rhombohedral AlGaN2 in R3m / DFT (r2SCAN) / volume: 11 Å³/atom
Ag in Fm-3m / r2SCAN+rVV10 / volume: 17 Å³/atom; vs experimental value: volume 17.06 Å³/atom (diffraction)
hexagonal PtTe in P6_3/mmc / vdW-DF-cx / volume: 22 Å³/atom; vs experimental value: volume 19.93 Å³/atom (diffraction)
Mg3Sn2S2 in R-3m / DFT (PBEsol) / volume: 22 Å³/atom